Formula  Symmetry  Case  Theory  Result  experimental value
rhombohedral HgBaSe2  R-3m  -  SevenNet-l3i5 (machine-learned potential)  incompressibility 19 GPa  -
α-Ta2C  P-3m1  (0001)-plane biaxial strain: -1%  DFT-PBE  atomic volume 13.8 Å³/atom  unstrained Ta2C (P-3m1): volume 13.77 Å³/atom (293 K, diffraction)